Calculated properties

[DFT (PBE)] WMo2CrN4 (P-3m1, No. 164): density of states within about 0.2 eV of the Fermi energy = 0.490 states/eV per atom
[DFT (PBEsol)] aluminium tantalate (AlTaO4) (Cm, No. 8), ordered Cm structure with 50% unlike-atom pairs: atomic volume = 12.7 Å³ per atom [experimental value: AlTaO4 (C2/m): volume = 11.73 Å³/atom (diffraction)]
[EAM (force field)] B2 MgAg (Pm-3m), +0.75% biaxial strain in the (111) plane: total energy per atom referenced to zero strain = 1.086 meV per atom, average in-plane stress (σxx + σyy)/2 (tensile > 0) = 1.163 GPa
[DFT (PBEsol)] KLiO8I2 (R-3m), at 2.5 GPa: effective mass of electrons = 0.45 m_e
[GFN1-xTB (tight binding)] InGaAl2P4 (R3m), -1% biaxial strain in the (0001) plane: atomic volume = 22.4 Å³ per atom
[r2SCAN meta-GGA] Pb2Si (Imm2, No. 44): longest Pb bond length in the first coordination shell = 2.997 Å
[revPBE] La2PdNiGa4 (Amm2), +0.5% uniaxial strain along [010]: atomic volume = 21.6 Å³ per atom
[DFT (PBEsol)] Na2CoGeO4 (Pmn21): unit-cell parameter a = 6.364 Å, b-axis lattice constant = 6.209 Å, c lattice constant = 5.354 Å, calculated density = 3.792 g cm⁻³, average nearest-neighbour interatomic distance = 1.911 Å, shortest Ge–neighbor distance in the first coordination shell = 1.763 Å
[PET-OMAD-S (machine-learned potential)] double perovskite Na2LiAlH6, +1% uniaxial deformation along [110]: atomic volume = 9.7 Å³ per atom
[DFT (PBE)] Ni3Cu3Sn2 (Amm2): unit-cell parameter a = 4.314 Å, b-axis lattice constant = 5.448 Å, c lattice constant = 9.346 Å, calculated density = 9.133 g cm⁻³, average nearest-neighbour interatomic distance = 2.582 Å, shortest Sn–neighbor distance in the first coordination shell = 2.649 Å
[PET-MAD-S 1.6 (machine-learned potential)] LuTiNbAl (Pmm2, No. 25): lowest zone-center optical phonon frequency (negative if imaginary) = 76.70 cm-1
[DFT (PBE)] TiSiC2 (Cm) (remark: doubtful: it includes the strain energy of another functional's geometry): heat of formation = -0.09 eV atom⁻¹
[DFT (PBE)] fcc iridium: bulk modulus B0 = 351 GPa [experimental value: bulk modulus = 358 GPa (fcc)]
[DFT (PBEsol)] Re3V3Pt2 (P-6m2): density of states within about 0.2 eV of the Fermi energy = 1.184 states/eV per atom
[DFT-LDA] Ti3V2C2N3 (R3m, No. 160), sheared by +5.4% between the [0001] and [1-100] axes: average nearest-neighbour interatomic distance = 2.013 Å, shortest N–neighbor distance in the first coordination shell = 2.002 Å, longest N bond length in the first coordination shell = 2.149 Å
[DFT (PBEsol)] KH2PO3Te (Cm, No. 8): atomic volume = 16.3 Å³ per atom